Calculated properties

mBEEF gives VTe2 in #187 (remark: doubtful: it includes the strain energy of another functional's geometry) a ΔEf of -0.39 eV per atom.
DFT-HSE06 predicts that Cs2NaScCl6 double perovskite in #225 has a cell parameter a of 10.60 angstrom, a density ρ of 3.049 g cm⁻³, an average distance from each atom to its closest neighbor of 2.776 angstrom, a shortest Sc–neighbor distance in the first coordination shell of 2.494 angstrom and a longest Sc bond length in the first coordination shell of 2.494 angstrom. When it is measured, a = 10.488 Å (X-ray powder diffraction).
OFR2 gives ZnSnAsP in I212121 (+3.6% uniaxial strain along [100], other dimensions held) a calculated E_gap of 0.25 eV.
DFT-PBEsol predicts that GdCuAl4Ge2 in R-3m (on the lattice of GdAuAl4Ge2) has an average distance from each atom to its closest neighbor of 2.579 angstrom and a mean distance d_avg of the 8 nearest atoms from the Cu site of 2.512 angstrom.
DFT-r2SCAN predicts that Co4Pd5PtNi2 in #1 (P1 order with 40% unlike pairs) has a cell volume per atom of 13.2 Å^3/atom.
PET-OMat-S (machine-learned potential) gives FeCu2Ga in #123 a bulk modulus of 140 GPa.
DFT-HSE06 predicts that AlYZn2 in #225 has a calculated E_gap of 0.00 eV.
DFT-HSE06 gives WCuAl in #74 an elastic Debye temperature θD of 474.0 K.
DFT-r2SCAN gives Cd2HgZnS4 in #6 a cell parameter a of 6.675 angstrom, a lattice constant b of 4.064 angstrom, a c-axis length of 7.086 angstrom, a density ρ of 5.348 g cm⁻³, an average distance from each atom to its closest neighbor of 2.446 angstrom and a lattice angle β of the conventional cell of 90.04 °.
DFT-HSE06 predicts that CaCu in #221 (on the lattice of CaZn) has a calculated E_gap of 0.00 eV.
MACE-MPA-0 (machine-learned potential) predicts that Co4Ni3Pd in P-6m2 has a ΔEf of 0.05 eV per atom.
HSE06+D3(BJ) gives AuBiO2 in P21/m a CBM effective mass of 0.32 m_0.
MACE-MPA-0 (machine-learned potential) gives Ta8Ru3Cu in #123 a bulk modulus of 240 GPa.
PET-OMat-S (machine-learned potential) gives Ta8Si in #139 a ΔEf of -0.09 eV per atom.
DFT-r2SCAN predicts that GeSe in #194 (+2.4% biaxial strain in the (10-10) plane, other dimensions held) has an electronic density of states near the Fermi level (within about 0.2 eV) of 0.125 states/eV per atom, a strain energy per atom of 11.22 meV per atom and a direction-averaged in-plane stress σip (positive for tension) of 3.144 GPa.
HSE06+D3(BJ) predicts that C28H15N5 in #2 (at 1 GPa) (remark: doubtful) has a calculated E_gap of 0.38 eV.
DFT-PBEsol predicts that BaTiS4 in #15 (remark: doubtful) has a reciprocal of the direction-averaged inverse hole effective mass of 1.061 m_0.
MACE-MPA-0 (machine-learned potential) gives TaRh3Co3Al in Amm2 a VRH shear modulus G of 66.89 GPa, an isotropic Young's modulus in the Voigt–Reuss–Hill (VRH) scheme of 181.7 GPa, a VRH Poisson's ratio of 0.358, a longitudinal acoustic velocity (polycrystalline average) of 5.299 km s⁻¹, a transverse elastic wave velocity in the polycrystal of 2.493 km s⁻¹ and an elastic Debye temperature θD of 352.0 K.
DFT (LDA) gives GaAlN2 in Cm (-2.4% biaxial strain in the (001) plane, other dimensions held) a CBM effective mass of 0.29 m_0.
DFT-PBEsol gives UPtIn in #189 (+1.5% biaxial strain in the (10-10) plane) a magnetic moment per atom of 0.73 μB per atom. Experimentally, unstrained UPtIn (Fe2P type, P-62m) has a saturation moment per atom of 0.0833 μB (polycrystal, 4.2 K, spontaneous moment).
DFT-PBEsol predicts that Sc8Ru6CoRh in #65 (+3% uniaxial strain along [010]) has a cell volume per atom of 16.0 Å^3/atom.
PET-OMat-S (machine-learned potential) gives EuLiP in #194 a VRH shear modulus G of 40.26 GPa, an isotropic Young's modulus in the Voigt–Reuss–Hill (VRH) scheme of 93.43 GPa, an elastic modulus C11 of 106.8 GPa, an elastic modulus C12 of 18.36 GPa, an elastic modulus C13 of 23.27 GPa and an elastic modulus C33 of 73.68 GPa.
r²SCAN+D3(BJ) gives CSe2 in #136 (remark: without LO-TO splitting) a highest Γ-point phonon frequency of 1304 1/cm.
DFT-HSE06 gives PuSbTe in P4/nmm a magnetic moment per atom of 1.66 μB per atom.
DFT-PBEsol gives Ag2CuAl4 in #160 (remark: doubtful) an electronic density of states near the Fermi level (within about 0.2 eV) of 0.284 states/eV per atom.
DFT-r2SCAN predicts that SrLaO4 in C2/m (C2/m order with 64% unlike pairs) has a ΔEf of -2.49 eV per atom.
DFT-r2SCAN predicts that BeZn3Se4 in #121 has a VRH shear modulus G of 35.75 GPa, an isotropic Young's modulus in the Voigt–Reuss–Hill (VRH) scheme of 91.59 GPa, an elastic modulus C11 of 100.9 GPa, an elastic modulus C12 of 54.20 GPa and an elastic modulus C13 of 54.32 GPa.
mBEEF gives BaCa3Au6Cu2 in #160 (remark: doubtful: it includes the strain energy of another functional's geometry) a ΔEf of -0.57 eV per atom.
AM05 predicts that Sc4AsSe3 in #139 has a cell volume per atom of 19.8 Å^3/atom.
PET-MAD-S 1.6+D3(BJ) (machine-learned potential) predicts that Hg3Bi2S2Cl8 in #12 (+0.8% biaxial strain in the (100) plane) has a strain energy per atom of 0.514 meV per atom and a direction-averaged in-plane stress σip (positive for tension) of 0.376 GPa.
DFT-r2SCAN predicts that BaTiSe3 in #140 has a ΔEf of -1.69 eV per atom.
DFT-HSE06 gives Ba2ZrS2Te2 in #139 (+3% uniaxial strain along [001]) a cell parameter a of 5.011 angstrom, a c-axis length of 18.00 angstrom, a density ρ of 5.035 g cm⁻³, an average distance from each atom to its closest neighbor of 2.902 angstrom, a shortest Te–neighbor distance in the first coordination shell of 2.962 angstrom and a longest Te bond length in the first coordination shell of 2.962 angstrom.